Computed values

Na2Be2O3 (space group P21/c, no. 14), (001) surface, slab thickness = 4.9 Å | DFT (PBEsol) | calculated smallest direct gap: 3.099 eV
Ag3Pd (space group Pm-3m, no. 221) | DFT (PBE) | lattice constant a: 4.090 Å | density: 10.44 g/cm³ | mean distance to the nearest neighbour: 2.892 Å | shortest distance between two atoms: 2.892 Å
TiTaAlC (space group P63mc, no. 186), neutral titanium vacancy, supercell of 32 atoms | DFT (PBE) | density of states within about 0.4 eV of the Fermi level: 0.376 states/eV per atom
HfSeTe, 2D sheet, biaxial strain ε_∥ = +2% | DFT (PBE) (remark: doubtful) | electron affinity: 4.7 eV
Sb6SeTe8 (space group Cm, no. 8) | r2SCAN+D3(BJ) | energy of formation: -0.1 eV per atom
NiClBr (space group R3m, no. 160) | PBE+D2 | net moment: 0.7 μB per atom
In2Ga5AlSe8 (space group P3m1, no. 156) | HSEsol | calculated widest gap near the Fermi level: 1.424 eV | calculated gap between filled and empty levels: 1.424 eV
R8 Ge (space group R-3), As substituting for Ge (site 2 of 2), 1 in 32 | r2SCAN+SOC (remark: doubtful: it includes the strain energy of another functional's geometry) | substitution energy: 0.3 eV
WMoGeSi3 (space group Amm2, no. 38), (010) surface, slab thickness = 6.8 Å | DFT (PBEsol) | surface energy: 2.3 J/m²
WMoO6 (space group Pmc21), sheet, 2 layers | rVV10 | mean distance to the nearest neighbour: 1.791 Å | height between the outermost atoms: 13.57 Å | mean spacing of the layers: 7.153 Å
Li2O (space group Fm-3m, no. 225) | HSE06+D3(BJ)-ATM | calculated band gap: 6.6 eV [measured: optical gap = 6.6 eV (optical absorption)]
BaSrGe2O6 (space group P4/mmm, no. 123) | DFT (PBEsol) | lattice constant a: 3.869 Å | lattice constant c: 7.726 Å
Sc4InN5 (space group I4/mmm) | PET-OMAD-S (machine-learned potential) | volume: 11 Å³ per atom
1T-SnSe2 (space group P-3m1, no. 164) | PBE+D3(BJ) | lattice constant a: 3.847 Å | lattice constant c: 5.977 Å [measured: a = 3.81, c = 6.14 Å (single crystal)]
Be3ZnS2Te2 (space group R3m), (11-20) surface, 7.7 Å film | vdW-DF-cx | electron affinity: 3.4 eV
GaAlO3 (space group Cm), neutral O interstitial, 30-atom cell | PBE0@PBE | calculated widest gap near the Fermi level: 5.888 eV | calculated gap between filled and empty levels: 5.888 eV [measured: GaAlO3 (alloy, R-3c): band gap = 6.45 eV (film, XPS energy-loss onset)]
FePd (space group R-3m, no. 166), (11-20) surface, slab thickness = 8.2 Å | EAM (force field) | surface energy: 1.8 J/m²
ordered MoSe1.5Te0.5 (space group P3m1, no. 156), neutral molybdenum vacancy (next to 3 Se and 3 Te), supercell of 24 atoms | PBE0 | net spin moment of the cell: 0.000 μB | largest spin moment on one atom: 0.000 μB
BiSbTe3 (space group R3m, no. 160), 2D sheet, 1-layer | DFT (LDA) | mean electron mass: 0.09 electron masses
δ-GaSe (space group P63mc), sheet, 2 layers | MACE-MPA-0+D3(BJ) (machine-learned potential) | cleavage energy: 0.3 J/m²
CoNiRuSi6 (space group Imm2, no. 44) | DFT (PBEsol) | energy of formation: -0.5 eV per atom
SrGa2 (space group P6/mmm, no. 191) | DFT (PBEsol) | density of states within about 0.4 eV of the Fermi level: 0.454 states/eV per atom
YCo5 (space group P6/mmm), Zn substituting for Co (6-fold site), 10% Zn | DFT (PBEsol) | density of states within about 0.4 eV of the Fermi level: 1.315 states/eV per atom | spin polarisation near the Fermi level: -59.67 % | net spin moment of the cell: 11.51 μB | largest spin moment on one atom: 1.447 μB
W2MoSi6, film, in (100) orientation,, thickness ≈ 12 Å, indexed as {112} in the underlying tetragonal cell, As substituted for the outermost Si | DFT (PBE) | density of states within about 0.2 eV of the Fermi level: 0.422 states/eV per atom